| Compound | Symmetry | Case | Theory | Remark | Result | measured |
|---|---|---|---|---|---|---|
| gallium arsenide | - | (001) biaxial strain, ε = -3% | r²SCAN+D3(BJ) | - | mean atomic volume 22 Å3/atom | unstrained GaAs (F-43m): volume 22.59 Å³/atom (diffraction) |
| AlB₃P₄ | P-43m | - | DFT-PBEsol | - | orientation-averaged phonon thermal conductivity at 300 K 92.14 W/m·K; directionally averaged lattice thermal conductivity at 300 K without isotope scattering 94.08 W/m·K | - |
| ZrMoN₂ | P-6m2 | - | MACE-MPA-0 (machine-learned potential) | doubtful: it relaxed to a cell whose proportions differ from the given one's by over 8% | bulk modulus B0 222 GPa | - |
| antifluorite sodium telluride | - | uniaxial strain ∥ [001]: -2% | HSE06@PBE | - | computed energy gap 2.8 eV | - |
| HfTa₃Al₂C₂ | P3m1 | - | DFT-PBEsol | - | lowest zone-centre optic mode frequency (negative when imaginary) 61.89 1/cm; phonon-limited basal-plane resistivity at 300 K 15.97 μΩ-cm; phonon contribution to the c-axis resistivity at 300 K 59.79 μΩ-cm; electron-phonon coupling parameter 0.286; electronic mean free path at T = 300 K 8.782 nm | - |
| beta-Sn | I41/amd | at 4 GPa | DFT-r2SCAN | - | in-plane ρλ product 8.041 10⁻¹⁶ Ω m²; product of resistivity and electron mean free path along the c direction 9.092 10⁻¹⁶ Ω m² | - |
| α-hafnium | - | - | DFT (LDA) | - | mean atomic volume 21 Å3/atom | volume 22.35 Å³/atom (diffraction) |
| rock-salt lithium chloride | - | 5 GPa | r²SCAN+D3(BJ) | - | computed smallest valence-to-conduction band gap at the same k-point 8.015 eV | LiCl (Fm-3m) at ambient pressure: band gap 9.5 eV (approximate, exciton absorption not clearly separated, optical absorption) |
| zinc-blende AlP | F-43m | -1.2% biaxial strain in the (001) plane | PBEsol+D3(BJ) | - | computed energy gap 1.3 eV | unstrained AlP (sphalerite, F-43m): band gap 2.5 eV (298 K) |
| Ba2CuO2Cl | R-3m | - | DFT-PBEsol | - | mean atomic volume 24 Å3/atom | volume 24.99 Å³/atom (diffraction) |
| zinc-blende ZnS | - | - | DFT (LDA) | - | bulk modulus B0 87 GPa | bulk modulus 76 GPa (cubic ZnS type, mean cation polyhedral modulus, equals crystal's by symmetry) |
| galena (lead sulfide) | Fm-3m | - | GW (G₀W₀@LDA) | - | computed energy gap 0.6 eV | band gap 0.41 eV (cubic, 298 K) |
| monteponite (cadmium oxide) | - | - | PBE+D3(BJ) | - | mean atomic volume 13 Å3/atom | volume 12.94 Å³/atom (diffraction) |
| Ti₂In | I4/mmm | - | PET-OMAD-S (machine-learned potential) | - | mean atomic volume 18 Å3/atom | - |
| PdNiSi₄ | P4/mmm | - | MACE-MPA-0 (machine-learned potential) | - | bulk modulus B0 139 GPa | - |
| KBa | Pm-3m | - | DFT (LDA) | - | DOS within ~0.4 eV of EF 1.460 states/eV per atom; alloy formation energy referenced to the Im-3m phases of potassium and barium 166.4 meV per atom | - |